Crystal & Symmetry & System & Functional & Result & expt. \\
\hline
Li2HfAs2 & P-3m1 & - & HSEsol & enthalpy of formation -1.0 eV/atom & - \\
orthorhombic GdN2OTa & Pna2_1, No. 33 & - & r2SCAN with the gap of HSE06, with independent particles & film k at 193 nm 1.48; Re(ñ) of the film at 193 nm 2.44 & - \\
monoclinic zinc hafnium titanium nitride Zn2HfTiN4 & Pc, No. 7 & - & r²SCAN & bulk modulus B 193 GPa & - \\
orthorhombic hafnium titanium oxide Hf2TiO6 & Pbcn, No. 60 & temperature: 300 & HSE06 & lattice thermal conductivity along the c axis at 300 K (BTE, HSE06) 5.00 W/m·K & - \\
Ba3Th3Au6Sb8 & R3 & temperature: 300, bands: hse06, carriers: holes, doping: 19 & strained cells' stresses (r2SCAN+rVV10) & longitudinal elastic constant supplied to AMSET 121 GPa & - \\
tetragonal potassium magnesium zinc arsenide K4Mg3ZnAs4 & P-42m, No. 111 & - & HSE06 & theoretical energy band gap 1.7 eV & - \\
rhombohedral As2Se2Zr3 & R-3m, No. 166 & - & r2SCAN, from the optical spectrum & Drude plasma frequency 2.85 eV & - \\
NF3 & Pnma & (031) surface & r2SCAN+rVV10 & γ_surf 0.1 J/m^2 & - \\
MgZn7Se8 & F-43m & - & HSE06 & magnetic moment 0.0 μB/atom & - \\
orthorhombic tantalum tungsten carbide TaWC2 & Imm2, No. 44 & - & r²SCAN & bulk modulus B 348 GPa & - \\
tetragonal perovskite O3SrTc & - & - & r²SCAN & max. atomic moment 1.49 μ_B; magnetic polarization J 0.00 T; magnetic energy difference ΔE = E_other − E_FM (lowest-energy other order) -369 meV per magnetic atom & O3SrTc (perovskite, Pnma): ordered moment 1.9 μB (powder, for Tc, earlier experiment) \\
orthorhombic calcium rhenium silicide CaRe4Si2 & Cmmm, No. 65 & - & r²SCAN & theoretical energy band gap 0.0 eV & - \\